Computed values

formula, space group, case, method, remark, result, lab value
Sc2Te2ClBr, Cm, -, rVV10, -, lowest zone-center optical phonon frequency (negative if imaginary) 22.83 1/cm, -
Y-Sc-Ti-Co compound YScTi4Co2, No. 6, under 10 GPa, r2SCAN, -, volume 16.3 A^3/atom, -
Ga3SbAs4, No. 156, -, PBEsol, -, "near-Fermi-level density of states (DOS, window half-width ≈ 0.2 eV) 0.337 states/eV per atom", -
Li-V-Pt compound LiVPt2, No. 123, -, TM, -, E_form -0.51 eV atom⁻¹, -
Ti-Ni-Bi compound TiNi6Bi, No. 123, -, r2SCAN, -, volume 12.5 A^3/atom, -
KMnBr6, R-3, -, r2SCAN, doubtful, total magnetic moment per atom 0.38 μB per atom, -
Sn2NbTaZrHf, No. 40, -, HSE06, -, "near-Fermi-level density of states (DOS, window half-width ≈ 0.4 eV) 0.418 states/eV per atom", -
Hf-Fe-Zn compound Hf4Fe3Zn, No. 123, -, SevenNet-l3i5 (machine-learned potential), -, single-crystal elastic constant C44 18.59 GPa; Poisson's ratio (Voigt–Reuss–Hill average) 0.414; isotropic aggregate V_P 4.028 km s⁻¹; S-wave velocity of the polycrystalline material 1.546 km s⁻¹; Debye temperature from elastic constants 206.5 K, -
CaPdGe, P21/c, -, r2SCAN, -, B_0 64 GPa, -
Ca2SiTe4, No. 74, "Imma-type order, 62% pairs of dissimilar atoms", HSE06, doubtful: it includes the strain energy of another functional's geometry, ΔE vs. Cmmm order 237.3 meV/atom, -
MgCu2-type Ni2Sc, -, uniaxial strain ε = -2% along [001], PET-OMAD-S (machine-learned potential), -, volume 13.1 A^3/atom, unstrained Ni2Sc (Fd-3m): volume 13.72 Å³/atom (diffraction)
β-MoMgO4, -, uniaxial strain ε = +4.5% along [100], HSE06, -, theoretical band gap 5.27 eV, "unstrained MoMgO4 (C2/m): band gap 4.97 eV (single crystal, optical absorption edge)"
Ti3Ni5Al4, Pmm2, -, MACE-MPA-0 (machine-learned potential), doubtful: it relaxed to a cell whose proportions differ from the given one's by over 8%, B_0 149 GPa, -
ordered CdS0.4Se0.6, No. 139, uniaxial strain ε = -2.4% along [001], r2SCAN, -, average lateral strain 0.721 %, -
Cr-Ni-Ag-Au compound Cr2Ni2AgAu3, No. 69, fixed Cr2Pd2AgAu3 cell, HSE06, -, "near-Fermi-level density of states (DOS, window half-width ≈ 0.2 eV) 0.219 states/eV per atom; spin polarization near the Fermi level -18.07 %; highest spin moment of any atom 4.127 Bohr magnetons", -
zirconium tungsten niobium carbide (ZrW2NbC4), No. 12, (001) in-plane biaxial strain of +1.6%, PET-OMat-S (machine-learned potential), -, volume 11.5 A^3/atom, -
Hf2Cr, C2/m, -, r2SCAN, -, E_form 0.20 eV atom⁻¹, -
ScGe3O6H3, No. 160, under 3 GPa, r2SCAN, -, volume 12.7 A^3/atom, -
Sc-Pt-Bi compound Sc2Pt8Bi, No. 123, -, LDA, doubtful: it includes the strain energy of another functional's geometry, E_form -0.77 eV atom⁻¹, -
RhPt5Ru4, P4/mmm, on the lattice of RhPt5Cu4, SOGGA, doubtful, "near-Fermi-level density of states (DOS, window half-width ≈ 0.2 eV) 1.299 states/eV per atom", -
cesium silver gold sulfide (CsAg2AuS2), No. 15, -, MACE-MPA-0 (machine-learned potential), -, B_0 14 GPa, -
Ba-Ag-Zn compound BaAgZn2, No. 166, -, vdW-DF-C09, -, theoretical band gap 0.00 eV, -
SnPt2SSe5, P3m1, +3% biaxial strain in the (0001) plane, HSE06+D3(BJ), -, theoretical band gap 0.00 eV, -
Ba-Ag compound BaAg2, No. 74, fixed BaZn2 cell, r2SCAN, -, Debye temperature from elastic constants 170.3 K, -
gallium aluminum arsenide (Ga4Al3As7), No. 146, under 6 GPa, HSE06, -, a 10.38 angstrom; c-axis lattice parameter 9.609 angstrom; density ρ 4.914 g/cm3; avg. NN distance r_NN 2.401 angstrom; shortest center-to-vertex distance in the Al coordination polyhedron 2.400 angstrom; maximum first-shell bond length around aluminum 2.401 angstrom, -
copper aluminum telluride (CuAlTe2), No. 6, -, rev-vdW-DF2, -, lowest zone-center optical phonon frequency (negative if imaginary) 21.04 1/cm, -
Cu4SiGeS6, P1, -, r2SCAN, -, volume 17.8 A^3/atom, -
CuAgSb2Se4, Pmn21, on the lattice of CuAgSb2S4, PBEsol+U, -, theoretical minimum direct energy gap 0.801 eV, -
Au6Mn5, Immm, at 8 GPa, PBEsol, -, volume 15.2 A^3/atom, -
titanium copper boride (TiCuB), No. 160, -, PET-OMat-S (machine-learned potential), -, Debye temperature from elastic constants 547.6 K, -
Al3InSTe5, No. 8, under 1.5 GPa, r²SCAN+rVV10, -, maximum first-shell bond length around indium 2.892 angstrom; relative change in volume ΔV/V_0 -6.050 %, -
NbS2, P-6m2, -, rev-vdW-DF2, -, volume 19.0 A^3/atom, -